First-principles data

Experiment gives Sb2AsS2 (C2/m) a density of 5.21 g/cm³ (pääkkönenite, calculated from X-ray cell). Within r2SCAN+D4, Sb2AsS2 (C2/m) is found to have a density of 5.15 g/cm³ and an energy above competing phases of -8 meV/atom.
KMn₂N₅Ta₂ (Cmc2₁) was studied in r2SCAN+rVV10, where its energy of formation equals -0.92 eV per atom.
Within r2SCAN+rVV10, Cd₄CsSb₃ (P4/mmm) is found to have a volume of 31.7 Å³ per atom.
Measurements on Na3PS4 (P-421c) find a band gap of 4.05 eV (powder, UV-vis diffuse reflectance). sodium thiophosphate (I4̄2m) was studied in r2SCAN+rVV10, where its theoretical band gap equals 2.67 eV.
Within DFT-PBE, Re2Os2P (P63/mmc) is found to have a net moment of 0.00 μB per atom.
KZn4As3 (P4/mmm) was studied in DFT-r2SCAN, where its density equals 5.01 g/cm³ and its cohesive energy equals 2.30 eV/atom.
Within r2SCAN+U, CaF₆U (P2₁/m) is found to have a density of 6.32 g/cm³.
Within DFT-r2SCAN, the (100) surface of B19 AuCd (Pmma) is found to have a work function of 4.56 eV.
BCdRh₃ (Pm3̄m) was studied in DFT-r2SCAN, where its density equals 10.35 g/cm³, its energy above competing phases equals 24 meV/atom, its cohesive energy equals 4.95 eV/atom and its states at Fermi level equals 0.82 per eV per atom.
LuO₈P₂Rb₂Tl (P3̄m1) was studied in DFT-HSE06, where its theoretical least direct gap equals 5.42 eV.
Experiment gives LiBF4 (P3121) a formation enthalpy of -1838.4 kJ/mol (298 K). Within DFT-r2SCAN, LiBF4 (F222) is found to have an energy of formation of -3.15 eV per atom.
Within DFT-r2SCAN, CrTh2VS6 (P21/m) is found to have a volume of 20.6 Å³ per atom.